crystal & space group & case & observed & theory & volume [Å³/atom] \\
\hline
HfFe₂LuO₆ & P2₁/m & - & - & r2SCAN+U & 10.6 \\
MnCl₃ & Fddd & - & - & r2SCAN+U & 24.5 \\
RuO₅S & C2/c & - & - & r2SCAN & 12.0 \\
ordered TlI₀.₅Br₀.₅ & R-3m & - & - & r2SCAN+rVV10 & 38.8 \\
PdNa₂S₂ & Immm & non-spin-polarized & - & r2SCAN & 19.7 \\
Al₂Pd₅La & I4/mmm & - & - & PBE & 16.9 \\
Cr₂CaSe₄ & Fd-3m & - & - & r2SCAN & 24.3 \\
Eu₃B₂N₄ & Immm & - & - & r2SCAN & 14.8 \\
GaPd₂ & P-62m & - & GaPd2 (Pnma): volume = 14.54 Å³/atom (diffraction) & PBE & 15.1 \\
Ca2InTaO6 & P21/c & - & - & PBE & 12.8 \\
NO₃Br & P2₁ & - & - & r2SCAN+D4 & 16.5 \\
InGd₂Ge₂ & P4/mbm & - & volume = 22.78 Å³/atom (120 K, diffraction) & PBE & 23.8 \\
V₂O₃F & Cmcm & - & - & r2SCAN+U+rVV10 & 10.5 \\
BiHf₅ & P-62m & - & - & r2SCAN & 22.6 \\
AlGd₂ & Pnma & - & - & r2SCAN & 27.0 \\
half-Heusler PtSmSb & - & - & - & PBE & 25.1 \\
Ir₂Ta₅B₁₃ & P-6m2 & - & - & PBE & 9.6 \\
TaMn₂CoO₆ & Ibca & - & - & r2SCAN & 11.3 \\
V₂BeN₄ & I-4 & non-spin-polarized & - & r2SCAN & 11.0 \\
Au₂MgGd & Fm-3m & - & - & r2SCAN+rVV10 & 20.6 \\
Au₂Sc & I4/mmm & non-spin-polarized & - & r2SCAN & 18.3 \\
MnLi₅N₄ & I-42m & - & - & r2SCAN & 9.3 \\
BaMn2P2 & I4/mmm & - & volume = 21.29 Å³/atom (diffraction) & r2SCAN & 21.3 \\
ErNi4Cd & F-43m & - & - & PBE & 14.3 \\